Calculated properties

compound; space group; theory; remark; E_f [eV per atom]; lab value
SnNi3Ge2 (tin nickel germanide); P6/mmm, #191; r²SCAN+rVV10; -; -0.22; -
Rb4GaBr5; I4; LAK; doubtful: it includes the strain energy of another functional's geometry; -1.85; -
Cs3Au2Cl2Br3; I4/mmm, #139; r²SCAN+D4; -; -1.31; -
MgCu2SiS2TeSe; P1; PET-OMAD-S (machine-learned potential); -; -0.54; -
Hg4SSe2Te; P-4m2, #115; WC; doubtful: it includes the strain energy of another functional's geometry; -0.19; -
In2GaAl2Sb5 (indium gallium aluminum antimonide); R3m, #160; rVV10; doubtful: it includes the strain energy of another functional's geometry; -0.10; -
Y2AgAu3In2; P-4m2; PET-MAD-S 1.6 (machine-learned potential); -; -0.68; -
AlInV2O8; C2/m; LDA; -; -2.65; -
La-Rh-Ni compound La2Rh3Ni; R-3m, #166; HSE; -; -0.71; -
Ti-W compound Ti2W; P-3m1, #164; rev-vdW-DF2; -; -0.01; -
KRbAuBr3Cl; Pm, #6; LDA; doubtful: it includes the strain energy of another functional's geometry; -1.32; -
Sr3ZnCuO5 (strontium zinc copper oxide); Imm2, #44; vdW-DF2; -; -2.55; -
InB3As2SbP; Pm, #6; WC; doubtful: it includes the strain energy of another functional's geometry; 0.30; -
Ba-Pd-Ga compound BaPd2Ga; R-3m, #166; LDA; -; -0.67; -
Nb-Au-Ag compound NbAuAg; Cmme, #67; HSE; -; -0.10; -
K2AlH5; P4/mmm; N12; -; -0.09; -
Al2Se5 (aluminum selenide); I4/m, #87; AM05; -; -0.54; -
Sc-Hf-Zr-In compound Sc4HfZrIn2; I4/mmm, #139; LAK; doubtful: it includes the strain energy of another functional's geometry; -0.24; -
Ag-Cu-Ga compound AgCu2Ga; P4/mmm, #123; BLYP; -; 0.06; -
RbLi2Bi; Fm-3m; r²SCAN; -; -0.49; -
Al5P2As3; R3m, #160; optB88-vdW; doubtful: it includes the strain energy of another functional's geometry; -0.64; -
Sn3Si5Ge8; R3m, #160; PET-OMAD-S (machine-learned potential); -; 0.07; -
Ti-Bi compound Ti3Bi2; R-3m, #166; PET-OMat-S (machine-learned potential); -; -0.17; -
Ba-Ru-Rh-Sn compound Ba2RuRhSn2; P-4m2, #115; GGA-PBEsol; -; -0.46; -
Mg2Y2Cu2As3P; Cm, #8; r²SCAN+D3(BJ); -; -1.01; -
IrSiGe; Pmn2_1, #31; GAM; -; -0.16; -
theta-Ni2Si; P6_3/mmc, #194; HSE; -; -0.52; Ni2Si (Pnma): formation enthalpy = -33.6 kcal/mol (298 K)
Sr2Ni2In5Sn; C2; GGA-PBEsol; -; -0.37; -
NbV2N (niobium vanadium nitride); C2/m, #12; GGA-PBEsol; -; -0.82; -
Pd-Sn compound Pd3Sn; Pmmn, #59; r²SCAN+SOC; doubtful: it includes the strain energy of another functional's geometry; -0.48; -
B2 PdCu; Pm-3m, #221; RPA@r²SCAN; -; -0.16; formation enthalpy = -25.3 kJ/mol
Zr-Cu-Ga compound ZrCu5Ga; P4/mmm, #123; GGA-PBEsol; -; 0.12; -